DFT results

When CrMnO4 (Cmmm, No. 65) is calculated with MACE-MPA-0 (machine-learned potential), the volume per atom is 9.9 Å³/atom. In the lab, CrMnO4 (Cmcm) shows a volume of 12.84 Å³/atom (298 K, diffraction).